First-principles data

Q: What does GW (G0W0@PBE) give for AlInGa2O6 (P-3m1)?
A: The theoretical E_gap is 3.54 eV.

Q: What does HSE06 give for Pb₃SSe₅Zn₃ (#156)?
A: The theoretical E_gap is 0.72 eV.

Q: What does PBE give for zincblende cadmium monosulfide (under biaxial strain of -3% in the (111) plane) (remark: doubtful)?
A: The orientationally averaged electronic relative permittivity εr,∞ is 6.363 and the mean long-wavelength refractive index is 2.523.
Experiment gives unstrained CdS (hawleyite, F-43m) a refractive index of 2.5 (at 589 nm). Experiment gives unstrained CdS (zincblende, F-43m) an electronic permittivity of 5.27.

Task: estimate the HSE06 result for AlN₂Sc (#123).
Answer: theoretical E_gap 1.82 eV

Task: estimate the PBEsol result for GeNi₂Si (#25) (ε_[001] = +1.6%, uniaxial) (remark: doubtful).
Answer: strain energy 2.464 meV atom⁻¹

Task: estimate the LDA result for IrNiPt₂Si₂ (#166) (pressurized to 2 GPa).
Answer: density of states N(E) averaged over approximately EF ± 0.2 eV 0.615 states/eV per atom

Q: What does PBE give for perovskite yttrium orthochromite (under biaxial strain of +1% in the (100) plane) (remark: not the ground state; doubtful)?
A: The electron effective mass m* is 2.25 mₑ.

Q: What does PBEsol give for GeP₄Si₂Sn (#82)?
A: The formation energy is 0.05 eV per atom.

Task: estimate the PBE result for a two-dimensional crystal of PbS₂Sn (biaxial strain ε∥ = +1.5%).
Answer: directionally averaged hole effective mass (harmonic mean) 0.537 mₑ, strain energy 2.822 meV atom⁻¹ and mean in-plane stress (σxx + σyy)/2 (negative in compression) 0.685 N/m

Task: estimate the SevenNet-0 (machine-learned potential) result for Zn3SeTe2 (I-4m2).
Answer: formation energy -0.55 eV per atom

Task: estimate the MACE-MPA-0+D3(BJ) (machine-learned potential) result for K2CaC2O6 (R-3m) (+3% uniaxial strain along [1-100]).
Answer: strain energy 3.961 meV atom⁻¹ and uniaxial stress (tension positive) 3.045 GPa

Q: What does optB88-vdW give for MoSi₄Ti₃ (#47)?
A: The density of states N(E) averaged over approximately EF ± 0.2 eV is 0.605 states/eV per atom.

Task: estimate the r2SCAN result for GeSi₃ (#115) (under biaxial strain of +2% in the (100) plane).
Answer: theoretical smallest valence-to-conduction band gap at the same k-point 0.684 eV

Task: estimate the PBE result for BaPbSn2O6 (P4/mmm).
Answer: formation energy -1.71 eV per atom

Q: What does LDA give for 4H-stannic sulfide?
A: The theoretical smallest valence-to-conduction band gap at the same k-point is 1.310 eV.
In experiments on SnS2 (CdI2 type (C6), P-3m1), the smallest direct gap is 2.88 eV (direct transition, optical absorption).

Task: estimate the MACE-MPA-0 (machine-learned potential) result for GaHg₂Ni₃ (#123).
Answer: elastic tensor component C44 58.25 GPa and isotropic Poisson ratio (VRH) 0.359

Task: estimate the RPBE result for CoMgO₆Ti₂ (#146) (+3.6% [11̄00] uniaxial strain, lateral dimensions fixed).
Answer: magnetic moment per atom 0.30 μB/atom

Task: estimate the PBE result for LaNbO₄ (lanthanum orthoniobate) (#115) (remark: doubtful).
Answer: electron effective mass m* 0.68 mₑ

Task: estimate the PBEsol result for AlB2-type zirconium boride.
Answer: average volume per atom 10.0 Å^3/atom
As measured, it has a volume of 10.18 Å³/atom (diffraction).

Q: What does PBE0 give for TiSiO₄ (titanium orthosilicate) (#65)?
A: The theoretical E_gap is 3.42 eV.

Task: estimate the PBE+D3(BJ) result for 3R-MoS2 (R3m) (+2.4% uniaxial strain along [11-20]).
Answer: min. optical phonon freq. at Γ (imag. as negative) 282.6 cm-1

Q: What does PET-OMat-S+D3(BJ) (machine-learned potential) give for GeN₈Si₅ (#6) (under biaxial strain of +2.4% in the (010) plane)?
A: The strain energy is 19.71 meV atom⁻¹ and the ⟨σ∥⟩ (tension positive) is 11.77 GPa.

Q: What does TASK give for AsH₃Mg₃ (#221)?
A: The theoretical E_gap is 4.21 eV.

Q: What does MACE-MPA-0 (machine-learned potential) give for rock-salt MnO (Fm-3m) (remark: not the ground state; without LO-TO splitting)?
A: The top zone-centre optical mode is 208 cm-1.
Experiment gives it a highest zone-centre phonon of 292 cm⁻¹ (antiferromagnetic, rhombohedrally distorted rocksalt, single crystal, 5 K, far-infrared reflectivity).